Calculated properties

ZnCoRhO4 (space group P4122)
functional: DFT-r2SCAN
mean atomic volume: 10.2 Å^3/atom

Cs2Tl8Al10HfGe9O40 (space group P1)
functional: DFT-HSE06
mean atomic volume: 16.6 Å^3/atom

KHgSb (space group P63/mmc)
functional: r²SCAN+rVV10
mean atomic volume: 33.4 Å^3/atom

Pb7Mn2Si6O21 (space group R32)
functional: DFT-r2SCAN
mean atomic volume: 14.4 Å^3/atom

Lu5YN4 (space group R-3m)
functional: DFT-PBEsol
mean atomic volume: 16.2 Å^3/atom

TlBi (space group P4/mmm)
functional: r²SCAN+rVV10
mean atomic volume: 30.9 Å^3/atom

CuTaMoO6 (space group C2), spin-restricted
functional: DFT-r2SCAN
mean atomic volume: 11.8 Å^3/atom

Cs2BaSb (space group F-43m)
functional: DFT-r2SCAN
mean atomic volume: 43.3 Å^3/atom

NaCuF2 (space group R-3m)
functional: HSE06+D3
mean atomic volume: 13.9 Å^3/atom

CoNi2Si6 (space group P-3m1)
functional: DFT-r2SCAN
mean atomic volume: 12.7 Å^3/atom

Ga7N6 (space group P3m1)
functional: DFT-r2SCAN
mean atomic volume: 12.1 Å^3/atom

Si7N9 (space group P21/m)
functional: DFT-r2SCAN
mean atomic volume: 11.4 Å^3/atom

Sc7As4Te3 (space group R-3m)
functional: DFT-PBEsol
mean atomic volume: 21.7 Å^3/atom

columbite-type nickel niobate
functional: r²SCAN+U
mean atomic volume: 11.2 Å^3/atom
observed: volume 11.09 Å³/atom (diffraction)

AcSb (space group Fm-3m)
functional: r²SCAN+rVV10
mean atomic volume: 38.8 Å^3/atom

SrSn3 (space group R-3m)
functional: DFT-r2SCAN
mean atomic volume: 29.7 Å^3/atom

CaAl4Ti5N10 (space group P3m1)
functional: DFT-r2SCAN
mean atomic volume: 10.3 Å^3/atom

Ti2Ag5C (space group P-3m1)
functional: DFT-r2SCAN
mean atomic volume: 15.9 Å^3/atom

AgAuSe2 (space group C2/m)
functional: r²SCAN+rVV10
mean atomic volume: 21.5 Å^3/atom

LuTe2 (space group P-3m1)
functional: rev-vdW-DF2
mean atomic volume: 32.2 Å^3/atom

wurtzite-stannite silver zinc tin sulfide
functional: DFT-r2SCAN
mean atomic volume: 23.0 Å^3/atom

Ti4NbN3 (space group Cmcm)
functional: DFT-r2SCAN
mean atomic volume: 11.6 Å^3/atom

Ca2BeSi2O7 (space group P-421m)
functional: DFT-r2SCAN
mean atomic volume: 11.4 Å^3/atom
observed: volume 11.50 Å³/atom (diffraction)

InHf6N4 (space group R-3m)
functional: DFT-PBEsol
mean atomic volume: 14.2 Å^3/atom